Crystal & Symmetry & Case & Theory & Remark & Result & experiment \\
\hline
trigonal SrCd$_{2}$As$_{2}$ & P$\bar{3}$m1 & - & DFT-PBEsol & - & lowest optical phonon at the zone centre (negative if imaginary) 61.85 cm⁻¹ & - \\
cubic TiGe & F$\bar{4}$3m & - & DFT (LDA) & doubtful: the gap is so narrow that the bands may be crossed or inverted & calculated smallest direct gap 0.085 eV & - \\
monoclinic LiV$_{2}$OF$_{7}$ & Cm & - & PBE+U & - & formation energy -2.98 eV per atom & - \\
TiGeO4 & F-43m & - & DFT-r2SCAN & - & density 2.253 g/cm³; mean distance to the nearest neighbour 1.746 Å; lattice constant a 8.162 Å; mean distance from the Ti site to its 4 nearest neighbours 1.799 Å & - \\
Mn5Co4Pd & P4/mmm & - & revTPSS & doubtful: it includes the strain energy of another functional's geometry & formation energy -0.08 eV per atom & - \\
orthorhombic SrCdSn$_{2}$ & Amm2 & - & DFT-PBE & - & volume 31.9 Å³ per atom & - \\
tetragonal LaIrIn$_{5}$ & P4/mmm & +1.6% (001) biaxial strain & DFT-PBE & - & calculated band gap 0.00 eV & - \\
SrWO3 & Pm-3m & on the lattice of BaWO3 & DFT-PBEsol & - & density of states within about 0.2 eV of the Fermi level 0.341 states/eV per atom; shear modulus (Hill average) 73.13 GPa; Young's modulus (Hill average) 192.9 GPa; elastic constant C11 352.8 GPa; elastic constant C12 89.81 GPa; elastic constant C44 48.31 GPa & - \\
rhombohedral Ti$_{5}$CN$_{4}$ & R$\bar{3}$m & +2% (0001) biaxial strain & RPBE & - & density of states within about 0.2 eV of the Fermi level 0.391 states/eV per atom & - \\
ordered W$_{0.5}$Mo$_{0.5}$S$_{2}$ & - & two-dimensional structure, +3% in-plane uniaxial strain perpendicular to the shortest lattice vector & HSE03 & - & calculated band gap 2.03 eV & - \\
rhombohedral PbSiC$_{2}$ & R3m & -3% (0001) biaxial strain & DFT-PBE & - & energy relative to the unstrained cell 27.92 meV/atom; mean in-plane stress, positive in tension -10.90 GPa; hole mass (harmonic mean over directions) 0.393 m_e & - \\
In6AlN5As2 & R3m & - & DFT-PBEsol & - & density of states within about 0.4 eV of the Fermi level 0.171 states/eV per atom & - \\
hexagonal Ru$_{2}$PtNi & P$\bar{6}$m2 & - & DFT-PBEsol & - & lattice constant a 2.686 Å; lattice constant c 8.427 Å; density 14.38 g/cm³; mean distance to the nearest neighbour 2.563 Å & - \\
tetragonal MgZn$_{3}$Sb$_{2}$S & P4/mmm & - & DFT (LDA) & - & density of states within about 0.2 eV of the Fermi level 0.318 states/eV per atom & - \\
rhombohedral Cd$_{2}$BiCl & R3m & with the lattice vectors of Hg$_{2}$BiCl & DFT-PBE & doubtful & mean Fermi velocity 3.210 10⁵ m/s & - \\
cubic PbZrO3 & Pm-3m & - & PET-OMat-S (machine-learned potential) & - & shear modulus (Hill average) 77.78 GPa; Young's modulus (Hill average) 199.9 GPa; elastic constant C11 292.9 GPa; elastic constant C12 86.41 GPa; elastic constant C44 64.27 GPa; Poisson's ratio (Hill average) 0.285 & C11 212.3 GPa (cubic perovskite, single crystal, paraelectric phase, about 151 K above the antiferroelectric transition, Brillouin light scattering), C44 71.3 GPa (cubic perovskite, single crystal, paraelectric phase, about 151 K above the antiferroelectric transition, Brillouin light scattering) \\
NaSbV2O6 & P4mm & - & DFT-r2SCAN & - & net magnetic moment 0.00 μB per atom & - \\
orthorhombic TiPdSi & F222 & with the lattice vectors of TiGeSi & DFT-PBE & - & mean distance to the nearest neighbour 2.591 Å; mean distance from the Pd site to its 10 nearest neighbours 2.750 Å & - \\
tetragonal BaCaHf$_{2}$O$_{6}$ & P4/mmm & - & MS2 & doubtful: it includes the strain energy of another functional's geometry & formation energy -3.48 eV per atom & - \\
tetragonal ordered Nb$_{0.5}$Ta$_{0.5}$O$_{2}$ & I$\bar{4}$m2 & - & DFT-r2SCAN & - & density of states within about 0.2 eV of the Fermi level 0.239 states/eV per atom & - \\
alpha-WSi$_{2}$ & - & (001)-plane biaxial strain: +2%, cell clamped out of plane & DFT-PBE & - & mean distance to the nearest neighbour 2.608 Å; shortest distance from W to its first shell of neighbours 2.636 Å; longest distance from W to its first shell of neighbours 2.665 Å & - \\
tetragonal ordered Zr$_{0.5}$Hf$_{0.5}$O$_{2}$ & I$\bar{4}$m2 & - & DFT-PBEsol & doubtful & hole mass (harmonic mean over directions) 1.124 m_e & - \\
KLiAu2S2 & Amm2 & +1.6% biaxial strain in the (001) plane & HSE06@PBE & - & calculated smallest direct gap 2.990 eV & - \\
monoclinic ordered LiCl$_{0.75}$Br$_{0.25}$ & C2/m & -1.2% (010) biaxial strain & PET-OMat-S+D3(BJ) (machine-learned potential) & - & volume 16.5 Å³ per atom & - \\
rhombohedral ordered Ge$_{2.5}$Si$_{0.5}$N$_{4}$ & R$\bar{3}$m & - & DFT-r2SCAN & - & hole mass (harmonic mean over directions) 0.770 m_e & - \\
trigonal GeSe$_{2}$ & P$\bar{3}$m1 & - & DFT-PBEsol & - & density of states at the Fermi level 0.325 states/eV per atom; mean Fermi velocity 3.139 10⁵ m/s & - \\
tetragonal SnH & P4$_{2}$/mmc & - & rev-vdW-DF2 & - & volume 18.1 Å³ per atom & - \\
cubic TiO$_{2}$ & Fm$\bar{3}$m & - & DFT-r2SCAN & - & formation energy -3.07 eV per atom & TiO2 (P42/mnm): formation enthalpy -943.9 kJ/mol, or -3.261 eV/atom (298 K, CODATA review of thermochemical data) \\
orthorhombic ordered Sn$_{0.5}$Si$_{0.5}$O$_{2}$ & Cmmm & [100] axis strained uniaxially by +1% & PBE+D3 & - & volume 10.4 Å³ per atom & - \\
In3Ag5O4 & Cm & - & DFT-PBE & doubtful: it relaxed to a cell whose proportions differ from the given one's by over 8% & volume 20.1 Å³ per atom & - \\
rhombohedral ZnCdGaAl$_{3}$O$_{8}$ & R3m & -1.5% (0001) biaxial strain & DFT-PBEsol & - & mean electron effective mass 0.30 electron masses & - \\
MnCoP & Pnma & -1.5% biaxial strain in the (100) plane & PET-OMat-S (machine-learned potential) & - & volume 11.1 Å³ per atom & unstrained MnCoP (Pnma): volume 11.64 Å³/atom (diffraction) \\